Formula, Space group, System, Method, Remark, Result, experiment
α-YC2, -, -, MS-PBEl, -, density of states within about 0.4 eV of the Fermi energy 0.253 states/eV per atom, -
ordered Hg0.5Zn0.5S0.5Se0.5, "Pm, monoclinic", -, DFT-HSE06, -, volume per atom 24 Å³/atom, -
Li3ClI2, "Imm2, orthorhombic", "Te_I, sublattice concentration 1/10", DFT-HSE06, -, lattice constant a 4.204 angstrom; unit-cell edge length b 13.07 angstrom; unit cell dimension c 6.167 angstrom; average bond length at the dopant site (4 nearest neighbors) 2.793 angstrom; change in average atomic volume -0.212 %, -
HfSb2, P4/nmm, -, DFT-r2SCAN, -, volume per atom 24 Å³/atom, HfSb2 (Pnnm): volume = 24.00 Å³/atom (diffraction)
V2CS, "P63/mmc, hexagonal", -, WC, -, density of states within about 0.4 eV of the Fermi energy 0.708 states/eV per atom, -
Hf6N5, "C2/m, monoclinic", "neutral H_i, calculated in a cell of 33 atoms", DFT-PBEsol, -, density of states within about 0.4 eV of the Fermi energy 0.334 states/eV per atom, -
ordered HgS0.5Se0.5, "I-42d, tetragonal", "(110) facet, 8.5 Å thin film", HISS, -, IP 6.2 eV, -
AgErTe2, "P-421m, tetragonal", -, DFT-r2SCAN, -, density of states within about 0.2 eV of the Fermi energy 0.790 states/eV per atom; electron spin polarization in an energy window around EF -85.17 %; largest atomic spin magnetic moment 2.762 μ_B, -
CoIr4, "R-3m, rhombohedral", "(10-11) facet, 9.3 Å thin film", DFT-PBEsol, -, density of states within about 0.2 eV of the Fermi energy 1.326 states/eV per atom; electron spin polarization in an energy window around EF -7.58 %; largest atomic spin magnetic moment 1.547 μ_B, -
In6PAs2Sb3, "P3m1, trigonal", "N_P, sublattice concentration 1/4", DFT-PBEsol, -, substitutional energy 1.9 eV, -
TiZr2GeO8, "I-4, tetragonal", -, AM05, -, theoretical largest gap near EF 3.239 eV; theoretical occupied-unoccupied gap 3.239 eV, -
Al2Ir2La, "P4/nmm, tetragonal", -, PET-OMat-S (machine-learned potential), -, "second-order elastic constant C44 30.16 GPa; νH 0.374; longitudinal sound velocity vl (polycrystalline) 4.154 km/s; speed of sound (shear waves, polycrystal) 1.865 km/s; Debye temperature (elastic) 234.1 K", -
Ga7As2Sb5, "I-4m2, tetragonal", -, SG4, -, theoretical occupied-unoccupied gap 0.000 eV, -
YLaGe3, "C2/c, monoclinic", -, r2SCAN+SOC, -, density of states within about 0.4 eV of the Fermi energy 0.490 states/eV per atom, -
hcp Ru, P63/mmc, "Mn substituting for Ru, 1 in 36", DFT-r2SCAN, -, density of states within about 0.4 eV of the Fermi energy 0.768 states/eV per atom, -
ZrSnSe2S2, P-4, "neutral Sn vacancy (next to 4 S), 24-atom cell, from the pure elements", DFT-r2SCAN, -, energy of formation 3.4 eV, -
ordered Sc0.4In0.6N, "R3m, rhombohedral", -, HISS, -, theoretical lowest direct bandgap 2.408 eV; hole effective mass (harmonic mean over directions) 0.623 m_0, -
Heusler Co2FeGe, -, "Pb_Fe, sublattice concentration 1/8", DFT-PBEsol, -, substitutional energy 3.2 eV, -
Zn3PdSr4, "Pmm2, orthorhombic", "neutral V_Sr (next to 4 Pd, 6 Sr and 3 Zn), 32-site supercell, all Δμ = 0 relative to the elemental phases", DFT-PBEsol, -, energy of formation 1.9 eV, -
Ga3AlAs4, P3m1, "(11-20) surface, 10.0 Å film", DFT-PBEsol, -, theoretical lowest direct bandgap 1.383 eV, "Ga0.75Al0.25As (alloy, F-43m): band gap = 1.81 eV (film, 300 K, direct, reflectivity)"
tetragonal perovskite NbKO3, -, "Sb_Nb, with 25% antimony", DFT-HSE06, doubtful, change in average atomic volume -2.615 %, -
Zr2Hf2C3, "P-1, triclinic", "(001) facet, 11.2 Å thin film", MS-B86bl, doubtful: it includes the strain energy of another functional's geometry, surface energy σ 2.0 J m⁻², -
CrAsTe, Pca21, -, DFT-r2SCAN, -, electron band mass 1.37 m_0, -
NbSi4C5, "I-4m2, tetragonal", "N_C (site 2 of 3), sublattice concentration 1/25", vdW-DF2, doubtful: it includes the strain energy of another functional's geometry, substitutional energy -0.4 eV, -